First-principles data

| Formula | Space group | Case | Theory | Result | experiment |
|---|---|---|---|---|---|
| scandium aluminate | Cm | +1.5% biaxial strain in the (100) plane | rigid-ion Morse (force field) | mean atomic volume 11 Å³/atom | unstrained ScAlO3 (Pnma): volume = 9.30 Å³/atom (diffraction) |
| VCoSi | F4̄3m | +3% uniaxial strain along [001], other dimensions held | PET-OMat-S+D3(BJ) (machine-learned potential) | frequency of the lowest Γ-point optical mode (negative values denote imaginary frequencies) 285.6 1/cm | - |